Computed values

1. ordered Ga0.2Al0.8As (I-4m2): HSE06 lattice parameter a 4.016 Å, c-axis length 28.35 Å, calculated density 4.011 g/cm^3, mean nearest-neighbor separation 2.457 Å
2. stannite Cu2ZnGeS4 (I-42m): HSE06 lattice parameter a 5.302 Å, c-axis length 10.73 Å, calculated density 4.331 g/cm^3, mean nearest-neighbor separation 2.272 Å, shortest Cu nearest-neighbour distance 2.309 Å, maximum first-shell bond length around copper 2.309 Å [measured: a = 5.342 Å (reported as stannite, Cu/Zn disorder likely, X-ray diffraction), density 4.354 g/cm³ (stannite, 300 K, X-ray)]
3. ordered Mg0.5Cd0.25Zn0.25Te (I-42m), +1% equibiaxial strain in (001): HSE06 lattice parameter a 6.476 Å, c-axis length 25.25 Å, calculated density 4.623 g/cm^3, mean nearest-neighbor separation 2.733 Å, shortest Te nearest-neighbour distance 2.683 Å, maximum first-shell bond length around tellurium 2.838 Å
4. ordered Mg0.5Zn0.5S (Pmc2_1), -3.6% axial strain in the [010] direction: HSE06 lattice parameter a 3.983 Å, b-axis length 6.564 Å, c-axis length 6.429 Å, calculated density 3.039 g/cm^3, mean nearest-neighbor separation 2.363 Å, shortest S nearest-neighbour distance 2.333 Å
5. ordered CsSrP0.5As0.5 (P4mm), -2.25% equibiaxial strain in (001): HSE06 lattice parameter a 5.309 Å, c-axis length 8.362 Å, calculated density 3.854 g/cm^3, mean nearest-neighbor separation 3.250 Å, shortest Cs nearest-neighbour distance 3.600 Å, maximum first-shell bond length around cesium 3.628 Å
6. W7Co6 (R-3m), +1.2% biaxial strain in the (10-10) plane: r²SCAN lattice parameter a 4.745 Å, c-axis length 26.05 Å, calculated density 15.91 g/cm^3, mean nearest-neighbor separation 2.478 Å, shortest Co nearest-neighbour distance 2.328 Å, maximum first-shell bond length around cobalt 2.949 Å
7. Ba2WAlO6 (Fm-3m): r²SCAN lattice parameter a 7.931 Å, calculated density 7.741 g/cm^3, mean nearest-neighbor separation 2.136 Å
8. TlI-type SnS, +2% equibiaxial strain in (001): HSE06 lattice parameter a 4.162 Å, b-axis length 11.98 Å, c-axis length 4.044 Å, calculated density 4.966 g/cm^3, mean nearest-neighbor separation 2.557 Å, shortest Sn nearest-neighbour distance 2.557 Å [measured: unstrained SnS (herzenbergite, Pnma): density 5.22 g/cm³]
9. Bi12HfO20 (I23): r²SCAN lattice parameter a 10.26 Å, calculated density 9.252 g/cm^3, mean nearest-neighbor separation 2.081 Å, shortest Bi nearest-neighbour distance 2.080 Å, maximum first-shell bond length around bismuth 2.243 Å
10. Mg2Cd5Se2Te5 (R3m): r²SCAN lattice parameter a 4.527 Å, c-axis length 77.47 Å, calculated density 5.095 g/cm^3, mean nearest-neighbor separation 2.743 Å
11. UPt (Cmcm), +3.6% equibiaxial strain in (001): PBEsol (remark: doubtful: a label or description may not fit the structure that was computed) lattice parameter a 4.589 Å, b-axis length 9.516 Å, c-axis length 3.761 Å, calculated density 17.52 g/cm^3, mean nearest-neighbor separation 2.687 Å, shortest U nearest-neighbour distance 2.687 Å [measured: UPt (Cmcm): a = 3.703, b = 10.792, c = 4.391 Å (diffraction, on the paper's own axes)]
12. monoclinic MgWO4, +1.5% axial strain in the [100] direction: PBEsol lattice parameter a 4.759 Å, b-axis length 5.651 Å, c-axis length 4.916 Å, calculated density 6.836 g/cm^3, mean nearest-neighbor separation 1.884 Å, shortest W nearest-neighbour distance 1.806 Å [measured: MgWO4 (wolframite, P2/c): a = 4.689, b = 5.675, c = 4.928 Å (powder x-ray diffraction, on the paper's own axes); unstrained MgWO4 (P2/c): density 6841 kg/m³, or 6.841 g/cm³]
13. PdAu4Ag3 (I4/mmm): r²SCAN lattice parameter a 4.089 Å, c-axis length 16.30 Å, calculated density 14.84 g/cm^3, mean nearest-neighbor separation 2.874 Å, shortest Au nearest-neighbour distance 2.868 Å, maximum first-shell bond length around gold 2.909 Å
14. Ba3Cu6SiGe2 (C2/m), C2/m ordered phase, 67% dissimilar pairs: r²SCAN lattice parameter a 7.285 Å, b-axis length 12.71 Å, c-axis length 6.144 Å, calculated density 6.142 g/cm^3, mean nearest-neighbor separation 2.619 Å
15. ordered ZnSi0.25Ge0.75O3 (Cm), +1% equibiaxial strain in (010): HSE06 lattice parameter a 14.18 Å, b-axis length 5.632 Å, c-axis length 10.29 Å, calculated density 4.105 g/cm^3, mean nearest-neighbor separation 1.752 Å, shortest Zn nearest-neighbour distance 1.949 Å
16. WMo3 (P2/m), +1.5% uniaxial strain along [001]: r²SCAN lattice parameter a 2.727 Å, b-axis length 4.444 Å, c-axis length 5.316 Å, calculated density 12.34 g/cm^3, mean nearest-neighbor separation 2.727 Å, shortest Mo nearest-neighbour distance 2.727 Å
17. ordered Mo0.75W0.25O3 (Cm), +2% equibiaxial strain in (001): r²SCAN+rVV10 lattice parameter a 7.886 Å, b-axis length 7.554 Å, c-axis length 7.054 Å, calculated density 5.534 g/cm^3, mean nearest-neighbor separation 1.772 Å, shortest Mo nearest-neighbour distance 1.673 Å
18. Nb5Mn4Ru (P4/mmm): r²SCAN lattice parameter a 3.071 Å, c-axis length 15.40 Å, calculated density 8.979 g/cm^3, mean nearest-neighbor separation 2.644 Å, shortest Mn nearest-neighbour distance 2.621 Å, maximum first-shell bond length around manganese 2.669 Å
19. CrGaAl2 (I4/mmm): PBEsol lattice parameter a 3.732 Å, c-axis length 8.038 Å, calculated density 5.212 g/cm^3, mean nearest-neighbor separation 2.639 Å
20. Mn4Co8ZnIn3 (Pm-3m): PBEsol lattice parameter a 5.817 Å, calculated density 9.289 g/cm^3, mean nearest-neighbor separation 2.469 Å, shortest Mn nearest-neighbour distance 2.487 Å, maximum first-shell bond length around manganese 2.909 Å
21. PdCo3SiGe3 (Cm): r²SCAN lattice parameter a 11.65 Å, b-axis length 3.589 Å, c-axis length 5.432 Å, calculated density 8.161 g/cm^3, mean nearest-neighbor separation 2.318 Å, conventional unit cell angle β 108.6 deg
22. SrAg3Al2 (P6/mmm), -3% uniaxial strain along [0001]: r²SCAN lattice parameter a 5.868 Å, c-axis length 4.138 Å, calculated density 6.260 g/cm^3, mean nearest-neighbor separation 2.793 Å, shortest Ag nearest-neighbour distance 2.674 Å, maximum first-shell bond length around silver 2.934 Å
23. SrMg5 (P6/mmm): PBEsol lattice parameter a 6.154 Å, c-axis length 5.000 Å, calculated density 2.118 g/cm^3, mean nearest-neighbor separation 3.148 Å
24. hexagonal Mn3Ge, -0.75% axial strain in the [0001] direction: r²SCAN lattice parameter a 5.471 Å, c-axis length 4.350 Å, calculated density 6.994 g/cm^3, mean nearest-neighbor separation 2.676 Å, shortest Mn nearest-neighbour distance 2.676 Å, maximum first-shell bond length around manganese 2.770 Å [measured: unstrained Mn3Ge (D0_19, P63/mmc): a = 5.347 Å (composition Mn3.4Ge)]